{"compound": "MnO3Tc", "space_group": "R3c", "method": "r2SCAN+U", "formation enthalpy [eV per atom]": -1.9}
{"compound": "BaHoFe4O7", "space_group": "C2", "method": "r2SCAN+U", "spin polarisation of the current along its most favourable direction [%]": 0.0, "maximum altermagnetic spin splitting [eV]": 0.00, "avg. altermagnetic splitting ΔE_avg [eV]": 0.000, "energy by which the lowest altermagnetic ordering is favored over its best non-AM competitor [meV per magnetic atom]": -125.7}
{"compound": "BaO3Re", "space_group": "Pm-3m", "method": "r2SCAN meta-GGA", "site magnetic moment (max.) [Bohr magnetons]": 1.18, "saturation magnetization [T]": 0.00, "energy change from FM to the most stable non-FM ordering [meV per magnetic atom]": -406}
{"compound": "Ag3Mg4", "space_group": "P63/m", "method": "r2SCAN meta-GGA", "formation enthalpy [eV per atom]": -0.1}
{"compound": "TlMnCrO4", "space_group": "P21/m", "method": "r2SCAN+rVV10", "remark": "the magnetic order is undecided", "magnetization M [μB per atom]": 0.4}
{"compound": "Br4GeMg2Te", "space_group": "P-3m1", "method": "r2SCAN meta-GGA", "density ρ [g/cm³]": 4.09, "formation energy ΔE_cp relative to the most competing phases [meV atom⁻¹]": 8, "cohesive energy of the solid [eV per atom]": 3.16}
{"compound": "BeNi8Si4Th", "space_group": "Cc", "method": "r2SCAN meta-GGA", "volume per atom [Å^3/atom]": 12}
{"compound": "F6HfNaRb", "space_group": "P4/nmm", "method": "r2SCAN meta-GGA", "volume per atom [Å^3/atom]": 18}
{"compound": "potassium azide", "space_group": "P4/mmm", "method": "r2SCAN meta-GGA", "volume per atom [Å^3/atom]": 17, "experiment": "KN3 (I4/mcm): volume = 16.62 Å³/atom (diffraction)"}
{"compound": "BaI4Mg", "space_group": "I41/a", "method": "HSE06 hybrid DFT", "calculated E_g^dir [eV]": 4.54}
{"compound": "K2NiP2", "space_group": "Cmcm", "method": "r2SCAN meta-GGA", "volume per atom [Å^3/atom]": 24, "experiment": "volume = 24.76 Å³/atom (diffraction)"}
{"compound": "CoF6Ni2", "space_group": "P42/mnm", "method": "r2SCAN+U", "calculated E_g^dir [eV]": 4.05}
{"compound": "Co2O5Rb3", "space_group": "Cm", "method": "r2SCAN+U", "remark": "the magnetic order is undecided", "site magnetic moment (max.) [Bohr magnetons]": 2.87, "saturation magnetization [T]": 0.05, "energy change from FM to the most stable non-FM ordering [meV per magnetic atom]": -298}
{"compound": "La8Ni2Sb5", "space_group": "I-4", "method": "r2SCAN meta-GGA", "magnetization M [μB per atom]": 0.0}
{"compound": "vanadium tribromide", "space_group": "P-1", "system": "double counting: following, kelvin: 600", "method": "PBEsol+DMFT at 600 K, paramagnetic", "maximum persistent local magnetic moment along one axis in the paramagnetic state (DMFT) [Bohr magnetons]": 2.1}
{"compound": "CaCuMn2O6", "space_group": "Cmmm", "method": "r2SCAN+U", "magnetization M [μB per atom]": 0.5}
{"compound": "Ag2Cs2GeS4", "space_group": "Fddd", "method": "HSE06 hybrid DFT", "calculated band gap [eV]": 3.4}
{"compound": "Cr3Li9N8", "space_group": "Pmm2", "method": "r2SCAN meta-GGA", "formation enthalpy [eV per atom]": -0.7}
{"compound": "Os2Sc3Si3", "space_group": "Cmcm", "method": "r2SCAN meta-GGA", "formation enthalpy [eV per atom]": -0.9}
{"compound": "BaHg2Zn2", "space_group": "I4/mmm", "method": "r2SCAN meta-GGA", "formation enthalpy [eV per atom]": -0.3}
{"compound": "KBiHf2O6", "space_group": "R3", "method": "HSE06 hybrid DFT", "calculated band gap [eV]": 4.7}
{"compound": "CoSnTh", "space_group": "P-62m", "method": "r2SCAN meta-GGA", "magnetization M [μB per atom]": 0.0}
{"compound": "FeMnO5P", "space_group": "C2/c", "method": "r2SCAN+U", "site magnetic moment (max.) [Bohr magnetons]": 4.18, "saturation magnetization [T]": 0.00, "energy change from FM to the most stable non-FM ordering [meV per magnetic atom]": -117}
{"compound": "C2GeSiV4", "space_group": "P-6m2", "method": "r2SCAN meta-GGA", "bulk modulus [GPa]": 209}